We ran OFR2 on MnPtZn$_2$ [I4/mmm, #139] (external pressure of 3 GPa) and found that its total magnetic moment per atom is 0.93 μB per atom.
We ran vdW-DF-cx on BaCrPO6 [P312] and found that its total magnetic moment per atom is 0.11 μB per atom.
We ran PBEsol+SOC on PuRu$_2$Si$_2$ [Fmmm, #69] (under biaxial strain of +1.2% in the (001) plane) (remark: not the ground state) and found that its total magnetic moment per atom is 0.00 μB per atom.
We ran TM on TaFe$_4$Au [F$\bar{4}$3m, #216] and found that its total magnetic moment per atom is 1.06 μB per atom.
When Mn2AlB2 MAB phase [Cmmm] is calculated with DFT-r2SCAN, the total magnetic moment per atom is 0.19 μB per atom.
We ran DFT-r2SCAN on Ti3Co3NiPtAl2 [Cm] (-3.6% uniaxial strain along [010], other dimensions held) and found that its total magnetic moment per atom is 0.36 μB per atom.
We ran PBEsol+U+SOC on DyCsSe$_2$ [R$\bar{3}$m, #166] and found that its total magnetic moment per atom is 1.22 μB per atom.
When NdNiBi [F-43m] is calculated with DFT-HSE06, the total magnetic moment per atom is 1.06 μB per atom.
We ran WC on ZrVCu2Pb4 [P4mm] and found that its total magnetic moment per atom is 0.30 μB per atom.
We ran LDA (VWN) on Co$_3$GeSi [Cmcm, #63] (under biaxial strain of -2.4% in the (001) plane) and found that its total magnetic moment per atom is 0.17 μB per atom.
When Fe7V6 [R-3m] is calculated with DFT-PBEsol (remark: doubtful), the total magnetic moment per atom is 0.29 μB per atom.
When CaBi$_3$Fe$_3$TiO$_{12}$ [R3, #146] is calculated with DFT-PBEsol, the total magnetic moment per atom is 0.55 μB per atom.
When double perovskite Ba$_2$GdSbO$_6$ is calculated with PBEsol+U+SOC, the total magnetic moment per atom is 0.70 μB per atom.
We ran DFT-r2SCAN on Fe$_2$CoGe [F$\bar{4}$3m, #216] and found that its total magnetic moment per atom is 1.45 μB per atom. Experiment gives Fe2CoGe (F-43m) a saturation moment per atom of 1.25 μB (polycrystal, 5 K, SQUID magnetometry at 5 T).
We ran r2SCAN+SOC on FeTl$_3$ [P4$_2$/mnm, #136] and found that its total magnetic moment per atom is 0.67 μB per atom.
When MgMnMo$_2$O$_8$ [P2, #3] (under biaxial strain of +0.5% in the (010) plane) is calculated with DFT-r2SCAN, the total magnetic moment per atom is 0.42 μB per atom.